Computed values

formula	symmetry	case	functional	remark	volume [Å³/atom]	experiment
zirconium osmium germanide ZrOsGe	P-62m, no. 189	-	r²SCAN	-	16.6	-
Mg-Pt-Zn-Ga compound MgPt2Zn2Ga2	R-3m, no. 166	-	r²SCAN	-	15.9	-
Mn-Fe-Ag-Al compound MnFeAgAl3	I4/mmm, no. 139	-	N12	-	13.3	-
Ca3SiO5	P-43m	-	r2SCAN+rVV10	-	13.5	Ca3SiO5 (Cm): volume 13.36 Å³/atom (diffraction)
CdTl4Sb4S	R3m, no. 160	-	PBEsol	-	34.4	-
Cu2S	P43212	-	vdW-DF3-opt1	-	14.2	volume 15.02 Å³/atom (diffraction)
LaAsTe	P4/nmm, no. 129	-	MACE-MPA-0 (machine-learned potential)	-	28.8	LaAsTe (Pnma): volume 28.05 Å³/atom (153 K, diffraction)
Hf-Pt-Pd compound HfPtPd2	P4/mmm, no. 123	-	mBEEF	-	15.4	-
Mg-Ti-Pd compound MgTiPd2	Fm-3m, no. 225	-	PBEsol	-	15.4	-
SnHfSi2O8	C2/m, no. 12	-	PBEsol	-	10.0	-
FrPtF6	R-3m	-	HSE06	doubtful: the cell isn't fully relaxed	20.5	-
Hf2Nb2Cu	I4/mmm	-	HSE06	-	18.5	-
magnesium sulfide MgS	P4_2/mnm, no. 136	at a pressure of 4 GPa	optB88-vdW	-	22.4	MgS (Fm-3m) at ambient pressure: volume 17.61 Å³/atom (diffraction)
CaGeSe2	Pm	-	PBEsol	-	24.1	-
Al3As2Sb	Cmc2_1, no. 36	-	PET-OMAD-S (machine-learned potential)	-	24.8	-
magnesium cadmium zinc sulfide Mg3Cd2ZnS6	P3m1, no. 156	-	PBEsol	-	22.7	-